Computed values

Task: estimate the HSE result for C$_{27}$H$_{26}$O$_{5}$S [P1].
Answer: calculated minimum direct band gap 4.65 eV and calculated energy gap including spin-orbit interaction 4.59 eV

Task: estimate the HSE result for TmInSnCl6 [P312] (remark: 4f levels left out).
Answer: calculated minimum direct band gap 4.08 eV, calculated energy gap including spin-orbit interaction 3.92 eV and calculated direct band gap with SOC 4.03 eV

Task: estimate the r²SCAN result for Cs$_{2}$GaLi$_{3}$S$_{4}$ [Ibam].
Answer: calculated minimum direct band gap 3.77 eV

Task: estimate the HSE result for Ta2MoO6 [P42/mnm].
Answer: calculated minimum direct band gap 1.25 eV

Q: What does HSE give for NbAsO4 [P-1]?
A: The calculated minimum direct band gap is 4.06 eV and the calculated energy gap including spin-orbit interaction is 3.80 eV.

Q: What does r²SCAN+rVV10 give for Hf$_{3}$Rb$_{4}$S$_{14}$ [C2/c]?
A: The calculated minimum direct band gap is 2.19 eV and the calculated energy gap including spin-orbit interaction is 2.17 eV.

Q: What does HSE give for MgCd3Te4 [I-42m]?
A: The calculated minimum direct band gap is 2.01 eV, the calculated energy gap including spin-orbit interaction is 1.72 eV and the calculated direct band gap with SOC is 1.72 eV.

Task: estimate the HSE result for Yb2RhIrO6 [C2/m].
Answer: calculated minimum direct band gap 2.00 eV

Task: estimate the HSE result for AlBr$_{6}$Na$_{3}$ [Cmc2$_{1}$].
Answer: calculated minimum direct band gap 4.35 eV and calculated energy gap including spin-orbit interaction 4.31 eV

Task: estimate the HSE result for Ba2RhNbO6 [Fm-3m].
Answer: calculated minimum direct band gap 2.83 eV and calculated energy gap including spin-orbit interaction 2.77 eV

Task: estimate the HSE result for PuRb$_{3}$S$_{6}$Tm$_{2}$ [C2/m] (remark: 4f levels left out).
Answer: calculated minimum direct band gap 2.85 eV

In experiments on Ca3O6W (P21/c), the band gap is 3.6 eV (powder, diffuse reflectance).
Task: estimate the GW (G0W0@r²SCAN) result for Ca$_{3}$O$_{6}$W [P2$_{1}$/c].
Answer: calculated minimum direct band gap 5.53 eV, quasiparticle renormalization factor Z at the VBM 0.75, CBM quasiparticle weight Z 0.80, calculated energy gap including spin-orbit interaction 5.22 eV and calculated direct band gap with SOC 5.44 eV